CdAlSbTe (R3m) / HSEsol / average volume per atom: 31.1 A^3/atom
pyrite-type PdAs2 / r2SCAN meta-GGA / enthalpy of formation: -0.34 eV atom⁻¹
scheelite-type CaMoO4 (I41/a) / HSE06 hybrid DFT / computed direct band gap: 4.89 eV; vs observed: band gap = 3.87 eV (powder, optical band gap)
LiY4Al3 (I4/mmm, No. 139) / r2SCAN meta-GGA / crystal density: 3.86 g/cm3 / energy above the convex hull of competing phases: -3 meV/atom / E_coh: 3.98 eV atom⁻¹ / total density of states (TDOS) at EF: 0.42 per eV per atom
Sc3TlO (Pm-3m, No. 221) / r2SCAN+rVV10 / incompressibility: 111 GPa
Ta2CrB2 (P4/mbm), (310) surface, no spin / r2SCAN meta-GGA / surface energy: 3.93 J m⁻²
Bi2GeO5(111) slab (Cmc21, No. 36) / r2SCAN+rVV10 / surface energy: 1.07 J m⁻²
Cu2ZnSiTe2S2 (C2, No. 5) / r2SCAN's bands fitted to HSE06's (with spin-orbit coupling) / SOC-included HSE06 gap of the input bands: 1.71 eV
TlLuO3 (P63cm, No. 185) / HSE06 hybrid DFT / computed bandgap energy: 2.17 eV
Yb3Sn5 (Cmcm, No. 63) / r2SCAN meta-GGA / computed bandgap energy: 0.00 eV
Hg8In (C2/m), (001) surface / r2SCAN+rVV10 / WF: 4.34 eV
tausonite (SrTiO3) / MPB, on r2SCAN with the gap of HSE06 / minimum center-to-center spacing of two waveguides at a wavelength of 450 nm: 585 nm
ScSbS3 (P21/m, No. 11) / r2SCAN+D4 / exfoliation energy per unit area: 14.1 meV/Å²
ordered Cd0.8Zn0.2S (I-4, No. 82) / r2SCAN meta-GGA / crystal density: 4.66 g/cm3 / energy above the convex hull of competing phases: 7 meV/atom / E_coh: 2.89 eV atom⁻¹
AgAlTe2 (I-42d, No. 122), temperature: 300 / HSE06 hybrid DFT / BTE-calculated κ_latt in the direction of easiest heat flow at 300 K (DFT-HSE06): 2.00 W m⁻¹ K⁻¹ / mean lattice contribution to the thermal conductivity at 300 K with all elements monoisotopic (Boltzmann equation, HSE06): 1.96 W m⁻¹ K⁻¹ / four-phonon scattering rate normalized to the total rate for heat-carrying phonons at 300 K (BTE at the HSE06 level): 22.3 % / Λ50 at 300 K (phonon BTE, HSE06): 88.9 nm / HSE06 lattice thermal conductivity in the a direction at 300 K from the phonon BTE: 2.00 W m⁻¹ K⁻¹ / HSE06 phonon thermal conductivity in the b direction at 300 K from Boltzmann transport theory: 2.00 W m⁻¹ K⁻¹
Co2MnPb (Fm-3m, No. 225) / DFT (PBEsol) / average transport spin polarization P (phonon scattering only): 57 % / maximum spin polarization of the phonon-limited current over all directions: 57 % / magnitude of the mean phonon-limited current spin polarization: 57 % / e-ph-limited resistivity at 300 K, minimised over current direction: 7.65 μΩ·cm